Computed values

According to DFT-PBE, CeYCo4Si4 [C2/m, monoclinic] (under biaxial strain of -1% in the (001) plane) (remark: doubtful) has an average DOS within approximately ±0.2 eV of the Fermi level of 0.889 states/eV per atom.
At the GW (G0W0@PBE) level, Ga3AlAs4 [P3m1] (+1.5% uniaxial strain along [0001]) shows a calculated electronic band gap of 1.26 eV. Experimentally, Ga0.75Al0.25As (alloy, F-43m) has a band gap of 1.81 eV (film, 300 K, direct, reflectivity).
According to DFT-PBE, W3MoSi8 [Cmmm] (+1% biaxial strain in the (100) plane, other dimensions held) has an elastic strain energy of 4.685 meV atom⁻¹ and a ⟨σ_∥⟩ (tension positive) of 5.475 GPa.
According to DFT-PBEsol, InLiMn2O4 [Pmm2, orthorhombic] has an average DOS within approximately ±0.2 eV of the Fermi level of 0.142 states/eV per atom, a spin polarization P close to the Fermi level of 49.08 % and a maximum spin magnetic moment on a single atom of 4.408 μB.
At the DFT-PBE level, ordered Ga0.5Al0.5N [P3m1, trigonal] (+2.4% [1-100] uniaxial strain) shows a lattice parameter along the a axis of 3.224 Å, a length of lattice vector c of 15.35 Å, a D_calc of 4.565 g/cm³, a mean nearest-neighbour distance of 1.928 Å, a shortest N nearest-neighbour distance of 1.909 Å and a maximum first-shell bond length around nitrogen of 1.989 Å.
At the PBE+D3 level, a 2D sheet of bismuth tellurium chloride (uniaxial strain of +1.6% parallel to the shortest primitive vector, no Poisson relaxation) shows an elastic strain energy of 1.512 meV atom⁻¹ and a uniaxial stress (tension positive) of 0.498 N/m.
At the MACE-MPA-0+D3(BJ) (machine-learned potential) level, HfSSe [P3m1, trigonal] (under biaxial strain of -1% in the (0001) plane) (remark: without LO-TO splitting) shows a highest-frequency Γ mode without LO–TO splitting of 315 cm-1.
At the GW (G0W0@PBE) level, arsenous iodide [R-3, rhombohedral] (under 4 GPa) shows a calculated electronic band gap of 2.44 eV. In the lab, AsI3 (R-3) at ambient pressure shows a band gap of 2.08 eV (293 K, indirect, optical absorption).
According to DFT-PBEsol, a 2D sheet of ordered SbOCl0.5Br0.5 (+4.8% in-plane uniaxial strain perpendicular to the shortest lattice vector) has an ionization potential (IP) of 6.60 eV.
At the DFT-PBEsol level, Rb2Pt3S4 [Fmmm, orthorhombic] shows an atomic volume of 24.7 Å³ per atom. Experiment gives it a volume of 25.59 Å³/atom (diffraction).
At the PET-OMat-S (machine-learned potential) level, IrO2 [Pa-3] shows a lowest ω_opt(Γ) (< 0 if imaginary) of 185.0 cm-1.
At the rev-vdW-DF2 level, ordered W0.5Mo0.5O3 [P21/m, monoclinic] (under biaxial strain of +0.75% in the (001) plane) shows an atomic volume of 12.8 Å³ per atom.